First-principles data

Fe9Al8In4 [P1] (+2.25% biaxial strain in the (100) plane) was studied in SevenNet-l3i5 (machine-learned potential), where its energy difference ΔE with respect to the unstrained lattice equals 7.491 meV per atom and its mean in-plane stress (negative in compression) equals 3.445 GPa. monoclinic C₂Nb₂Ta [C2/c] was studied in hybrid DFT (HSE06), where its Debye temperature (elastic) equals 544.7 K. cubic Al₄ScY₃ [Im3̄m] was studied in DFT (PBEsol), where its DOS within ~0.2 eV of E_F equals 0.379 states/eV per atom. cubic Ni₂O₄Si [Fd3̄m] (5 GPa) was studied in hybrid DFT (HSE06), where its hole effective mass (harmonic mean over directions) equals 1.147 m_0 and its largest atomic spin magnetic moment equals 1.708 Bohr magnetons. Measurements on Ni2O4Si (Pnma) find an ordered moment of 2.08 μB (for Ni, the larger of two sites' moments, at 2 K, by neutron diffraction, on a powder). Zr2Hf2C3N [R-3m] was studied in TPSS, where its DOS within ~0.2 eV of E_F equals 0.145 states/eV per atom. monoclinic ordered FeSi₀.₂₅Ge₀.₇₅ [Cm] (treated as non-magnetic) was studied in DFT (PBEsol), where its DOS within ~0.4 eV of E_F equals 1.195 states/eV per atom and its energy relative to the ferromagnetically initialized state equals 83.97 meV per Fe atom. Within DFT (PBEsol), monoclinic Ca₂O₁₂Pd₂SeTe [C2] is found to have an E_f of -1.36 eV/atom. Within DFT (r2SCAN), MgZn2Hg2Te5 [Cm] is found to have a Zn-site bond length averaged over the 4 nearest neighbours of 2.666 Å. hexagonal GeMgZn [P6₃/mmc] was studied in r2SCAN+SOC, where its E_f equals -0.07 eV/atom. Within revTPSS, trigonal AgAuIn₂Pd₂ [P3m1] (remark: doubtful: it includes the strain energy of another functional's geometry) is found to have an E_f of -0.34 eV/atom. trigonal Co₂Mo₃NiSi₃ [P3m1] (ε = +2% along [11̄00], all other strain components zero) was studied in WC, where its theoretical bandgap equals 0.00 eV. rhombohedral CoRuSb₂Ti₂ [R3m] was studied in DFT (PBEsol), where its V/N equals 17.6 Å3/atom. hexagonal Ge₂PtTi₆ [P6̄2m] was studied in PET-MAD-S 1.6 (machine-learned potential) (remark: without LO-TO splitting), where its highest-frequency Γ mode without LO–TO splitting equals 307 1/cm. monoclinic LaLu₂Ni₄Zn₂ [C2/m] was studied in DFT (PBEsol), where its E_f equals -0.44 eV/atom. Within hybrid DFT (HSE06), tetragonal BiIn₂N [P4/nmm] is found to have a DOS within ~0.2 eV of E_F of 0.363 states/eV per atom. monoclinic HfSe₈TaZr₂ [P2/m] (uniaxially strained by +1.6% along [100]) was studied in r2SCAN+D3(BJ), where its V/N equals 24.7 Å3/atom. cubic NiPt₃Si₈ [Pm3̄m] ((110) in-plane biaxial strain of +1.2%) was studied in DFT (r2SCAN), where its reflectivity R(λ = 589 nm) equals 39.50 % and its imaginary refractive index (193 nm) equals 2.103. Ti3Ru [Fm-3m] was studied in BEEF-vdW, where its total magnetic moment per atom equals 0.58 μB/atom. cubic Cs₃FS [Pm3̄m] (at the lattice parameters of Rb₃SF) was studied in DSH, where its theoretical bandgap equals 4.45 eV. hexagonal Bi₂Tl [P6/mmm] was studied in TPSS, where its theoretical bandgap equals 0.00 eV. When it is measured, the band gap is 0 eV (a metal, no gap). Au2GeS3 [Imm2] was studied in hybrid DFT (HSE06), where its DOS within ~0.2 eV of E_F equals 0.094 states/eV per atom. Within r2SCAN+D3(BJ), monoclinic MoNb₂Se₈W [Pm] ((001) in-plane biaxial strain of -2%) is found to have an energy difference ΔE with respect to the unstrained lattice of 12.90 meV per atom and a mean in-plane stress (negative in compression) of -4.516 GPa. C4N5Se3 [P-1] (+2% biaxial strain in the (001) plane, other dimensions held) was studied in DFT (LDA) (remark: doubtful: the average over energy may be far from the value at the Fermi level itself, and can even change the other way), where its DOS within ~0.4 eV of E_F equals 0.199 states/eV per atom. rhombohedral P₄Sc₅Se [R3̄m] was studied in DFT (r2SCAN), where its DOS within ~0.2 eV of E_F equals 0.218 states/eV per atom, its VRH shear modulus G equals 68.80 GPa, its Hill Young's modulus E_H equals 167.5 GPa, its elastic tensor component C11 equals 188.3 GPa, its elastic tensor component C12 equals 49.09 GPa and its elastic tensor component C13 equals 60.45 GPa. Within r2SCAN50, Cs2InCrCl6 [Fm-3m] (remark: not the ground state) is found to have a total magnetic moment per atom of 0.30 μB/atom. Within DFT (r2SCAN), rhombohedral Cd₃Hg₂Se₃Te₂ [R3m] is found to have a V/N of 31.6 Å3/atom. orthorhombic Te₅Zr [Cmcm] (uniaxially strained by -1.5% along [001]) was studied in rev-vdW-DF2, where its V/N equals 33.3 Å3/atom. Within HSE06+BSE, tetragonal CdKO₂Rb [I4mm] ((001) in-plane biaxial strain of +3%) is found to have an E_B of the lowest-lying direct exciton of 1.381 eV, a photon energy of the first optically allowed exciton resonance of 2.288 eV and an E_onset (α = 10 μm⁻¹) of 2.175 eV. Within OFR2, orthorhombic HfRh₃Zr₂ [Immm] ((001) in-plane biaxial strain of -1.5%) is found to have a DOS within ~0.2 eV of E_F of 0.390 states/eV per atom, an energy difference ΔE with respect to the unstrained lattice of 7.795 meV per atom and a mean in-plane stress (negative in compression) of -4.770 GPa. Within r2SCAN+rVV10, trigonal ordered ZrS₀.₅Te₁.₅ [P3̄m1] is found to have a V/N of 29.5 Å3/atom. Fe4CoIn2 [R-3m] (-1.5% uniaxial strain along [0001]) was studied in DFT (r2SCAN), where its total magnetic moment per atom equals 1.63 μB/atom. trigonal Ag₃Co₂Ni [P3m1] was studied in DFT (r2SCAN), where its total magnetic moment per atom equals 0.75 μB/atom.